DFT results

| compound | space group | case | experiment | method | result |
|---|---|---|---|---|---|
| Ti<sub>2</sub>NF<sub>2</sub> MXene | - | - | - | r²SCAN | ρ<sub>calc</sub> 4.36 g/cm3; energy above the lowest-energy combination of other phases 54 meV atom⁻¹; cohesive energy 5.90 eV atom⁻¹; electronic density of states at the Fermi level N(E<sub>F</sub>) 0.26 per eV per atom |
| Bi1 H2 Li1 O4 | No. 15 | (100)-oriented surface | - | r2SCAN+rVV10 | surface energy σ 0.4 J/m^2 |
| CuInGaO4 | P21/m | - | - | HSE06 | computed bandgap energy 2.4 eV |
| Cr1 Mg24 O30 V5 | No. 2 | - | - | r2SCAN+U | ρ<sub>calc</sub> 3.99 g/cm3; energy above the lowest-energy combination of other phases 31 meV atom⁻¹ |
| Ga16 Ni7 Pd1 S32 | No. 12 | - | - | r2SCAN+rVV10 | ΔH<sub>f</sub> -0.7 eV atom⁻¹ |
| Au2 Hg3 Ir2 Pt1 Te6 | No. 63 | - | - | r²SCAN | net magnetization 0.0 μ_B/atom |
| Al14 O32 Sr12 Te1 | No. 82 | - | - | r²SCAN | ΔH<sub>f</sub> -3.2 eV atom⁻¹ |
| Bi1 Ca1 N1 | No. 63 | - | - | r2SCAN+rVV10 | net magnetization 0.0 μ_B/atom |
| Dy1 K3 O6 Sc2 | No. 193 | - | - | HSE06 | ρ<sub>calc</sub> 4.46 g/cm3; energy above the lowest-energy combination of other phases 15 meV atom⁻¹ |
| In2 Mg1 | No. 139 | (105)-oriented surface | - | r2SCAN+rVV10 | surface energy σ 0.6 J/m^2 |
| Lu1 Pd1 | No. 63 | - | Lu1 Pd1 (Pm-3m): volume 19.91 Å³/atom (diffraction) | r2SCAN+rVV10 | mean atomic volume 20 Å³/atom |
| Ga6 Hf1 In1 Ni6 | No. 166 | (11-20)-oriented surface | - | the study of adsorption in HSE06+D4 (starting from r2SCAN+rVV10's structures) | carbon adsorption energy E<sub>ads</sub> at the HSE06-D4 level 2.37 eV |
| K4 Mg1 O3 | No. 9 | - | - | r2SCAN+rVV10 | ΔH<sub>f</sub> -1.5 eV atom⁻¹ |
| ordered Hf<sub>0.125</sub>Zr<sub>0.125</sub>Ti<sub>0.75</sub>N | No. 225 | (100)-oriented surface | - | r²SCAN | surface energy σ 1.5 J/m^2 |
| hexagonal Gd2O3 | P-3m1 | - | - | r²SCAN | net magnetization 0.0 μ_B/atom |
| Hf1 Mo1 Si1 | No. 62 | elements: metals | - | r²SCAN | lowest antisite pair formation energy 1.50 eV |
| Ca12Ga11Si12AsN36 | P1 | - | - | r²SCAN | ρ<sub>calc</sub> 4.12 g/cm3; energy above the lowest-energy combination of other phases 36 meV atom⁻¹; cohesive energy 5.12 eV atom⁻¹ |
| B1 Ge3 Ta5 | No. 193 | - | - | r²SCAN | shear modulus 123 GPa; elastic modulus 311 GPa |
| Bi1 Li1 S2 | No. 43 | (111)-oriented surface | - | r²SCAN | surface energy σ 0.3 J/m^2 |
| Si3 W2 | No. 139 | (001)-oriented surface | - | r²SCAN | surface energy σ 1.6 J/m^2 |
| PbAs2O6 | P-31m | - | - | HSE06 with spin-orbit coupling where it matters, at 300 K | HSE06 electron DOS mass 0.37 m₀ |
| In2 Na3 S6 Y1 | No. 12 | (131)-oriented surface, against: water | - | r²SCAN | E<sub>vac</sub> − E<sub>VBM</sub> (semilocal DFT) 5.71 eV; electron affinity (semilocal DFT) 3.17 eV |
| Hf3 Ni4 Si4 | No. 71 | (110)-oriented surface, treated as non-magnetic | - | r²SCAN | E<sub>vac</sub> − E<sub>F</sub> 4.1 eV |
| O4 Ti3 V1 | No. 223 | - | - | r²SCAN | maximum local moment m<sub>max</sub> 0.46 μB; saturation magnetization 0.07 T; magnitude of the spin polarization at the Fermi level 46 % |
| Mg2 S3 Sb2 Sr4 | No. 164 | (01-14)-oriented surface | - | r2SCAN+rVV10 | surface energy σ 0.6 J/m^2 |
| F15 Ti4 | No. 4 | - | - | r2SCAN+U+rVV10 | B<sub>0</sub> 17 GPa |
| Mo3 Nb2 O14 | No. 8 | - | - | r2SCAN+rVV10 | B<sub>0</sub> 84 GPa |
| Ac3 Au1 Se7 Si1 | No. 173 | - | - | r2SCAN+rVV10, without spin-orbit coupling, averaged at 300 K, over all directions | average hole effective mass 1.68 m₀ |
| Mg3Zn2O5 | C2/m | - | - | HSE06 | computed bandgap energy 4.4 eV |
| Ba12 Hg1 O18 Pt5 | No. 2 | - | - | HSE06 | computed band gap with SOC 1.23 eV; ρ<sub>calc</sub> 8.06 g/cm3 |
| B15 C3 Li1 Mg1 N12 | No. 147 | - | - | r²SCAN | net magnetization 0.0 μ_B/atom |
| Sb2TeSe3 | P21/m | - | - | r2SCAN+rVV10 | mean atomic volume 29 Å³/atom |